Simulation summary

compound; space group; case; theory; remark; result; observed
L21 SnMnNi2(110) surface; -; 8.4 Å slab; DFT-PBEsol; -; E_surf 1.49 J/m^2; -
tungsten molybdenum tantalum nitride WMo2TaN4; P-6m2; neutral W_Mo, supercell size: 32 atoms; DFT (LDA); -; N(E) within ~0.4 eV of EF 0.333 states/eV per atom; -
lithium cobalt arsenide LiCoAs; P4/nmm; -; DFT-PBE; -; N(E) within ~0.2 eV of EF 0.712 states/eV per atom; -
4H-SiC; P63mc; (10-10) surface, 10.7 Å film, hydrogen-capped; DFT (LDA); -; CBM depth below vacuum 2.64 eV; -
α-quartz SiO2(0001) surface; P3_221; 11.0 Å slab; PBE+D3(BJ); -; computed lowest direct bandgap 3.866 eV; bulk SiO2 (P42/mnm): optical gap 8.75 eV (single crystal, 290 K, optical absorption threshold)
zirconium titanium selenide ZrTiSe4; P2/m; -; PBE+D3(BJ); -; "a-axis length 5.927 Å; unit-cell parameter b 3.613 Å; c-axis lattice parameter 6.265 Å; theoretical density 5.632 g/cm3; nearest-neighbor distance averaged over all atoms 2.585 Å; β angle of the conventional unit cell 90.09 degrees"; -
Al2In2N3As(010) surface; Cm; 3.5 Å slab; DFT-PBEsol; -; E_surf 0.62 J/m^2; -
scandium oxide Sc2O3; R-3c; Sn_Sc, 25% Sn doping; DFT (LDA); doubtful: the moment doesn't fit the electron count, so bands are partly filled on this k-mesh; "total spin moment per cell 0.749 μ_B; largest single-site spin moment (m_max) 0.431 μ_B"; -
TaMoN2; P-3m1; -; PET-MAD-S 1.6 (machine-learned potential); -; E_form -0.80 eV atom⁻¹; -
CuInSe2; Pmn21; (100) surface, 8.3 Å film; DFT-PBE; -; E_surf 0.26 J/m^2; -
In5GaPSb2As3; Cm; -; DFT-HSE06; doubtful: it includes the strain energy of another functional's geometry; mixing enthalpy with respect to Cm In5GaPSb5 and Cm In5GaPAs5 12.00 meV per atom; -
tungsten phosphide WP2; Cmc2_1; (010) surface, 5.6 Å slab; RPBE; -; E_vac − EF 5.00 eV; -
Hf2Zr3S10; C2/m; sheet, 2 layers; r2SCAN+D3(BJ); -; computed band gap 1.47 eV; -
intermetallic FeCo5; Cm; -; DFT-PBEsol; -; average volume per atom 10.5 Å^3/atom; -
TiHf2CN2; P3m1; neutral V_Ti, supercell size: 24 atoms; DFT-PBE; -; N(E) within ~0.4 eV of EF 0.158 states/eV per atom; -
silver copper oxide Ag3Cu5O4; Pm; N_O (next to 1 Cu), 25% N doping; DFT-r2SCAN; -; "computed largest Eg near the Fermi energy 0.506 eV; computed E_LUMO − E_HOMO 0.000 eV"; -